According to r2SCAN meta-GGA, NiRuW (P4/nmm, No. 129) has a density of 14.05 g/cm³, an energy above competing phases of 179 meV/atom, a cohesive energy of 6.18 eV/atom and a states at Fermi level of 0.70 per eV per atom. According to r2SCAN meta-GGA, the (100) surface of LuInF6 (Fm-3m) has an ionization potential of 9.30 eV. According to r2SCAN meta-GGA, La2NbO4 (Cm, No. 8) has a formation energy of -3.21 eV per atom. According to r2SCAN+rVV10, Bi2Ni3S2 (Pmmn, No. 59) has a theoretical band gap of 0.00 eV. Experimentally, Bi2Ni3S2 (C2/m) has a band gap of 0 eV (a metal, no gap). According to r2SCAN meta-GGA, Al4MgSb5 (I-4, No. 82) has a volume of 30.2 Å³ per atom. According to r2SCAN meta-GGA, TiOs3O8 (Immm) has a formation energy of -1.58 eV per atom. At the r2SCAN meta-GGA level, Al5Fe2Ge3 (Pmma, No. 51) shows a density of 4.72 g/cm³, an energy above competing phases of 58 meV/atom, a cohesive energy of 4.00 eV/atom and a states at Fermi level of 0.11 per eV per atom. According to r2SCAN+rVV10, Mn2Sb2Sr3Te2 (R-3m, No. 166) has a net magnetic moment of 0.00 μB per atom.